rhombohedral Sb2Po2Se (space group No. 166)
functional: r2SCAN+rVV10
K_0: 35 GPa

orthorhombic LiV2Cr2Co2B12 (space group No. 71), spin-unpolarized
functional: DFT (r2SCAN)
K_0: 277 GPa

rhombohedral TiTa2Si2N6 (space group No. 166)
functional: DFT (r2SCAN)
K_0: 130 GPa

CsSb (space group P21/c)
functional: r2SCAN+rVV10
K_0: 15 GPa

BaFeN2 (space group Cmce)
functional: DFT (r2SCAN)
K_0: 88 GPa

tetragonal MnPt2 (space group No. 123)
functional: DFT (r2SCAN)
K_0: 209 GPa

tetragonal Fe4Al2GeSi (space group No. 123)
functional: DFT (r2SCAN)
K_0: 228 GPa

tetragonal Ba2Ti5O9 (space group No. 123)
functional: DFT (PBEsol)
K_0: 185 GPa

rhombohedral Ti4Mn4Al (space group No. 148)
functional: DFT (r2SCAN)
K_0: 55 GPa

tetragonal YRh2Pt4AuAl4 (space group No. 139)
functional: DFT (r2SCAN)
K_0: 186 GPa

tetragonal FeCoGa2 (space group No. 123)
functional: DFT (r2SCAN)
K_0: 148 GPa

cubic MoSi (space group No. 198)
functional: DFT (r2SCAN)
K_0: 224 GPa

monoclinic CrSi2O5 (space group No. 12)
functional: r2SCAN+U
K_0: 79 GPa

Nb8Mn12Be3Zn (space group P2/m)
functional: DFT (PBEsol)
K_0: 240 GPa

orthorhombic rhodium vanadate (space group No. 65)
functional: DFT (r2SCAN)
K_0: 263 GPa

cubic Zn4B6O13 (space group No. 217)
functional: DFT (r2SCAN)
K_0: 200 GPa
experimental value: bulk modulus = 196 GPa (from ultrasonic elastic constants)

monoclinic Li2Ti5Se8 (space group No. 8)
functional: DFT (r2SCAN)
K_0: 58 GPa

rhombohedral Na6WO6 (space group No. 148)
functional: DFT (r2SCAN)
K_0: 51 GPa

tetragonal Li2FeVO4 (space group No. 119)
functional: r2SCAN+U
K_0: 138 GPa

orthorhombic strontium iodide (space group No. 62)
functional: DFT (r2SCAN)
K_0: 16 GPa

monoclinic BaMo2(P2O7)2 (space group No. 15)
functional: r2SCAN+U
K_0: 62 GPa

trigonal Cd5Se4S (space group No. 156)
functional: r2SCAN+rVV10
K_0: 55 GPa

monoclinic K3Mg2Mn4Zn6P9 (space group No. 8)
functional: DFT (r2SCAN)
K_0: 51 GPa

orthorhombic boron subarsenide (space group No. 53)
functional: r2SCAN+rVV10
K_0: 164 GPa
experimental value: B6As (rhombohedral (icosahedral)): bulk modulus = 150 GPa (298 K, Vinet equation-of-state fit, up to 47 GPa, synchrotron X-ray diffraction)

monoclinic VSCl (space group No. 12)
functional: r2SCAN+rVV10
K_0: 35 GPa

orthorhombic TcSiO4 (space group No. 65)
functional: DFT (r2SCAN)
K_0: 278 GPa

SrIrO4 (space group Pbcm)
functional: DFT (r2SCAN)
K_0: 131 GPa

orthorhombic Co2MnSi (space group No. 44)
functional: DFT (r2SCAN)
K_0: 167 GPa

orthorhombic potassium metavanadate (space group No. 57)
functional: DFT (r2SCAN)
K_0: 32 GPa
experimental value: bulk modulus = 84.7 GPa (single crystal, isothermal, linear P-V fit, single-crystal XRD)

orthorhombic MgSc2O4 (space group No. 55)
functional: DFT (r2SCAN)
K_0: 170 GPa

triclinic LiMg8Zn4Ta7N20 (space group No. 1)
functional: DFT (r2SCAN)
K_0: 121 GPa

YNiZn4 (space group Cmcm)
functional: DFT (r2SCAN)
K_0: 88 GPa